First-principles data

Li3Ti3Ta5Ir8Si8 [Amm2]
functional: r²SCAN
net moment: 0.0 μB per atom

SnTe [Pnma]
functional: vdW-DF3-opt2
net moment: 0.0 μB per atom

Hf3NiPt2Sn3 [Imm2]
functional: r²SCAN
net moment: 0.0 μB per atom

NaNi2CoO6 [P2/m]
functional: r2SCAN+U+rVV10
net moment: 0.0 μB per atom

Sc2PtIn [Fm-3m]
functional: r²SCAN
net moment: 0.0 μB per atom

SmScSeS2 [Pna21]
functional: r²SCAN
remark: 4f moments left out
net moment: 0.0 μB per atom

GeSeCl2 [Pna2_1]
functional: HSE06
net moment: 0.0 μB per atom

Ca3TeO6 [R-3]
functional: r²SCAN
net moment: 0.0 μB per atom

CoIr3 [Pm-3m]
functional: r²SCAN
net moment: 0.0 μB per atom

Al3BC3 [P6_3/mmc]
functional: r²SCAN
net moment: 0.0 μB per atom

fluorite-type LuH2
functional: r²SCAN
net moment: 0.0 μB per atom

Bi2OS2 [P4/nmm]
functional: HSE06+D3
net moment: 0.0 μB per atom

CsB3H [I4/mmm]
functional: r2SCAN+rVV10
net moment: 0.0 μB per atom

Na3VO4 [I-42m]
functional: r²SCAN
net moment: 0.0 μB per atom

NaMn2FeO6 [C2/m]
functional: PBE0
net moment: 0.1 μB per atom

BiCdO2Cl [I4mm]
functional: r2SCAN+rVV10
net moment: 0.0 μB per atom

LiGdSn [P6_3mc]
functional: r²SCAN
remark: the magnetic order is undecided
net moment: 0.0 μB per atom

Sr2ZnIrO6 [I4/m]
functional: r2SCAN+rVV10
net moment: 0.0 μB per atom

ordered Hf1.5Zr1.5W2N3S4Br2F [R3]
functional: r²SCAN
net moment: 0.0 μB per atom

delafossite CuFeO2
functional: r2SCANh
remark: the magnetic order is undecided
net moment: 0.0 μB per atom
measured: saturation moment per atom 1.25 μB (delafossite, rhombohedral, powder, in a saturating field, 8 K, pulsed-field magnetization)

Be4B6O13 [P3]
functional: HSE06
net moment: 0.0 μB per atom

MgPH [P4_2/mbc]
functional: HSE06
net moment: 0.0 μB per atom

RbSc3Te5 [C2/m]
functional: r2SCAN+rVV10
net moment: 0.0 μB per atom

Er6NiI10 [P-1]
functional: r2SCAN+rVV10
remark: 4f moments left out
net moment: 0.0 μB per atom